| Formula | Space group | Case | experimental value | Theory | Remark | Result |
|---|---|---|---|---|---|---|
| ScAgSe$_2$ | P2$_1$2$_1$2$_1$, no. 19 | - | - | HSE06 hybrid DFT | - | theoretical smallest direct gap 1.733 eV; energy relative to the P3m1 structure 8.51 meV/atom |
| PbSrTi$_2$O$_6$ | P4/mmm, no. 123 | 4 GPa | - | optB88-vdW | - | theoretical smallest direct gap 2.085 eV |
| Pb$_2$Zn$_3$S$_2$Se$_3$ | Imm2, no. 44 | at the lattice parameters of Cd$_2$Zn$_3$S$_2$Se$_3$ | - | TASK | - | theoretical smallest direct gap 1.682 eV |
| Sr$_2$Ta$_2$O$_7$ | Cmc2$_1$, no. 36 | +1% (001) biaxial strain | unstrained Sr2Ta2O7 (Cmcm): band gap 4.6 eV | M06-SX | - | theoretical smallest direct gap 4.930 eV |
| C$_{22}$H$_8$NiO$_6$S$_{12}$ | P2$_1$/c, no. 14 | 3 GPa | - | HSE06+D3(BJ) | - | theoretical smallest direct gap 0.853 eV; hole mass (harmonic mean over directions) 1.267 m_e |
| C$_{11}$H$_{20}$N$_2$O$_3$ | P1, no. 1 | - | - | HSE06+D3(BJ) | - | theoretical smallest direct gap 6.380 eV |
| Hf$_2$PtS$_2$Se$_4$ | Cm, no. 8 | under uniaxial strain of -2% in the [001] direction | - | HSE06+D3(BJ) | - | theoretical smallest direct gap 1.633 eV |
| NaGaTe2 | #115 | +1% equibiaxial strain in (001) | - | HSE06 hybrid DFT | - | theoretical smallest direct gap 1.171 eV; median energy of the optical transitions 5.310 eV; energy relative to the unstrained cell 0.955 meV/atom; mean in-plane stress, positive in tension 0.506 GPa |
| Mg2Sn4Se5Te | P3m1 | - | - | HSE06 hybrid DFT | doubtful | theoretical smallest direct gap 0.267 eV |
| SbN9 | R-3 | at 0.5 GPa | - | r²SCAN+rVV10 | - | theoretical smallest direct gap 3.161 eV |
| HgPbSe$_2$ | P$\bar{4}$m2, no. 115 | - | - | HSE06 hybrid DFT | - | theoretical smallest direct gap 1.321 eV |
| orthorhombic perovskite KNbO$_3$ | - | 7.5 GPa | - | RS-DDH | - | theoretical smallest direct gap 4.317 eV |
| Ca$_2$CdO$_3$ | P$\bar{3}$m1, no. 164 | - | - | evGW0@r²SCAN | - | theoretical smallest direct gap 4.631 eV |
| C10H20N6NiO8S2 | P-1 | at 2 GPa | - | DSH | - | theoretical smallest direct gap 7.029 eV |
| BaSiO3 | P212121 | +2.4% biaxial strain in the (001) plane | - | SCAN0 | - | theoretical smallest direct gap 7.330 eV; median energy of the optical transitions 14.20 eV |
| RbKCuAs | P2$_1$/m, no. 11 | - | - | HSE06 hybrid DFT | - | theoretical smallest direct gap 1.802 eV |